First-principles data

- 3C-SiC: r²SCAN0 (remark: of the electrons alone, at long wavelengths) refraction index 2.46, birefringence δ 0.000 [measured: refractive index = 2.647 (β, at 589 nm); SiC (α (4H or 6H)): size of the birefringence = 0.043 (single crystal, at 589 nm)]
- dolerophanite (Cu2O(SO4)): BEEF-vdW a-axis lattice constant 9.543 Å, cell length b 6.499 Å, unit cell dimension c 7.918 Å, ∠(a, c) 123.56 ° [measured: a = 9.355, b = 6.312, c = 7.628 Å (monoclinic dolerophanite, C2/m setting, x-ray diffraction, on the paper's own axes)]